DFT results

Q: What does HSE06 give for L10 NiFe (P4/mmm) (-3% uniaxial strain along [100])?
A: The cell volume per atom is 12 Å3/atom.
Measurements on unstrained NiFe (P4/mmm) find a volume of 11.49 Å³/atom (diffraction).

Q: What does HSE06 give for NaMgAu2In2 (P-3m1, no. 164)?
A: The cell volume per atom is 21 Å3/atom.

Task: estimate the HSE06+D3(BJ) result for La4AsPI4 (C2/m, no. 12).
Answer: cell volume per atom 34 Å3/atom

Q: What does LDA give for CaGeF6 (Fm-3m, no. 225)?
A: The cell volume per atom is 16 Å3/atom.

Task: estimate the HSE06 result for Pb3Zn3SeTe5 (P3m1) (at 1.5 GPa).
Answer: cell volume per atom 34 Å3/atom

Q: What does LDA give for BaWO4 (barium tungsten oxide) (I4_1/amd, no. 141)?
A: The cell volume per atom is 18 Å3/atom.

Q: What does LDA give for VNiSb (F-43m, no. 216) (at a pressure of 2.5 GPa)?
A: The cell volume per atom is 16 Å3/atom.

Task: estimate the MACE-MPA-0 (machine-learned potential) result for KAgO (P4/nmm).
Answer: cell volume per atom 18 Å3/atom
In experiments on KAgO (I-4m2), the volume is 22.20 Å³/atom (diffraction).